Computed values

Pt8Bi2Te in P4/mmm, at 3 GPa by GGA-PBEsol => volume 17.8 Å³/atom
SiO2 in I41/amd by WC => volume 8.7 Å³/atom; vs measured: SiO2 (P3221): volume 12.56 Å³/atom (diffraction)
AgCoOS in R3m by GGA-PBE => volume 13.3 Å³/atom
ordered MgS₀.₈Se₀.₂ in R3m by PW91 => volume 24.4 Å³/atom
CuPt-ordered InGaSb2 in R3m, -1% biaxial strain in the (0001) plane by PET-OMat-S (machine-learned potential) => volume 32.8 Å³/atom
ordered In₀.₅Ga₁.₅O₃ in Cm, +2.25% [010] uniaxial strain by GGA-PBE => volume 12.0 Å³/atom
rhombohedral CsGeCl₃ by SevenNet-l3i5 (machine-learned potential) => volume 34.7 Å³/atom
GeSi2O6 in C222, -0.8% biaxial strain in the (001) plane by GGA-PBE => volume 14.8 Å³/atom
KGePBr₂ in P6̄m2, external pressure of 1.5 GPa by PET-MAD-S 1.6 (machine-learned potential) => volume 27.4 Å³/atom
cubic AlSb by LDA => volume 28.5 Å³/atom; vs measured: volume 28.86 Å³/atom (diffraction)
Cs₅RbBr₆ in P2/m by PW91 => volume 40.3 Å³/atom
Li₂ScTaSe₄ in P2/m by PET-OMAD-S (machine-learned potential) => volume 18.7 Å³/atom
SiC in Imm2, (001) in-plane biaxial strain of -3% by PET-OMat-S (machine-learned potential) => volume 10.6 Å³/atom; vs measured: unstrained SiC (24-layer polytype, R3m): volume 10.37 Å³/atom (diffraction)
Sr₃NiIrO₆ in R3̄c by GGA-PBEsol => volume 13.2 Å³/atom
La₇Pd₃ in P6₃mc by PET-OMat-S (machine-learned potential) => volume 31.1 Å³/atom
alpha-WSnO₄ by GGA-PBEsol => volume 13.6 Å³/atom; vs measured: volume 13.65 Å³/atom (diffraction)